Computed values

perovskite KZnF3 [Pm-3m] by DFT-PBE → volume per atom 14.1 A^3/atom; vs experiment: volume 13.29 Å³/atom (diffraction)
bismuth niobium carbide BiNbC2 [P63mc, hexagonal] by r2SCAN+D3(BJ) → volume per atom 19.1 A^3/atom
Cs1 I1 K1 N1 O8 [I-4m2, tetragonal] by DFT (LDA) → volume per atom 17.0 A^3/atom
tungsten molybdenum oxide WMoO6 [P4/mmm, tetragonal], under an applied pressure of 15 GPa by DFT-PBEsol → volume per atom 12.9 A^3/atom
B1 Ga1 N1 P1 [P3m1, trigonal] by DFT-PBE → volume per atom 12.0 A^3/atom
calcium lanthanum iron oxide CaLa2FeO6 [R-3, rhombohedral] by DFT-PBEsol → volume per atom 12.6 A^3/atom
Al2Cu intermetallic [I4/mmm, tetragonal], under an applied pressure of 9 GPa by DFT-PBEsol → volume per atom 13.3 A^3/atom; vs experiment: Al2Cu (I4/mcm) at ambient pressure: volume 14.96 Å³/atom (diffraction)
CoCu3Al8 intermetallic [C2, monoclinic], (001)-plane biaxial strain: +1.5% by PET-MAD-S 1.6 (machine-learned potential) → volume per atom 14.3 A^3/atom
RuMnPtNi intermetallic [Pmmm, orthorhombic] by vdW-DF-cx → volume per atom 12.7 A^3/atom
Bi3 Sb1 Te6 [Pm, monoclinic], (001)-plane biaxial strain: +3% by GFN1-xTB (tight binding) → volume per atom 30.8 A^3/atom
K3TaO8 [I-42m], -1.5% biaxial strain in the (001) plane by r2SCAN+D3(BJ)-ATM → volume per atom 14.5 A^3/atom
C1 Hf1 N4 Ti4 [R3m, rhombohedral], -2% [11-20] uniaxial strain by DFT-PBE → volume per atom 10.1 A^3/atom
S5 Se3 W4 [P3m1, trigonal] by PBE+D3(BJ) → volume per atom 18.3 A^3/atom
layered LiNiO2 [R-3m, rhombohedral], (0001)-plane biaxial strain: +1.2% by DFT-PBEsol → volume per atom 8.4 A^3/atom
α-NaOH [Cmcm, orthorhombic], initial space group Cmcm by PBEsol+D3 (remark: doubtful: it relaxed to a cell whose proportions differ from the given one's by over 8%) → volume per atom 9.8 A^3/atom; vs experiment: NaOH (P21/m): volume 10.98 Å³/atom (diffraction)
titanium silicide TiSi2 [Fm-3m, cubic] by DFT (r2SCAN) → volume per atom 17.4 A^3/atom; vs experiment: TiSi2 (Fddd): volume 14.14 Å³/atom (diffraction)
Y2Fe17C2 [C2/m] by DFT-PBE → volume per atom 12.6 A^3/atom
titanium carbide Ti4C3 [R3m, rhombohedral], -2% [0001] uniaxial strain by MACE-MPA-0 (machine-learned potential) → volume per atom 11.6 A^3/atom
cubic perovskite CaMoO3 [Pm-3m], at 2 GPa by DFT (LDA) → volume per atom 11.6 A^3/atom; vs experiment: CaMoO3 (Pnma) at ambient pressure: volume 11.84 Å³/atom (diffraction)
Ba2BiNbO6 [P4/mmm], at 3 GPa by WC → volume per atom 15.4 A^3/atom
3R-MoSSe by PBE+D3(BJ) → volume per atom 18.3 A^3/atom
Cd1 O10 Si4 Zn1 [Amm2, orthorhombic] by MACE-MPA-0 (machine-learned potential) → volume per atom 10.4 A^3/atom
tungsten molybdenum oxide W3MoO12 [P4, tetragonal], (100)-plane biaxial strain: -1.2% by PET-MAD-S 1.6 (machine-learned potential) → volume per atom 13.4 A^3/atom
Pb1 Se1 Sn1 Te1 [P3m1, trigonal] by DFT-PBE → volume per atom 43.0 A^3/atom
Se7 Te1 W4 [P3m1, trigonal], (0001)-plane biaxial strain: +3% by SevenNet-0+D3(BJ) (machine-learned potential) → volume per atom 21.5 A^3/atom
Ge1 N8 Si5 [Pm, monoclinic] by DFT (r2SCAN) → volume per atom 10.7 A^3/atom
magnesium thallium carbide MgTl2C2 [P-3m1, trigonal] by revPBE+D3(BJ) → volume per atom 16.3 A^3/atom
lithium bismuth lead oxide LiBiPb2O6 [P4/mmm, tetragonal] by DFT (r2SCAN) → volume per atom 14.7 A^3/atom
Cd2 Mg1 S2 Se2 Zn1 [Fmm2, orthorhombic], -0.8% [010] uniaxial strain by PET-MAD-S 1.6 (machine-learned potential) → volume per atom 24.7 A^3/atom
BeZnSeTe [P3m1] by DFT-PBE → volume per atom 23.2 A^3/atom
zirconium tantalum carbide ZrTa3C4 [Pmmm, orthorhombic] by PET-OMat-S (machine-learned potential) → volume per atom 11.6 A^3/atom
indium aluminum nitride InAlN2 [P3m1, trigonal], (0001)-plane biaxial strain: -0.8% by CHGNet 0.3.0+D3(BJ) (machine-learned potential) → volume per atom 12.9 A^3/atom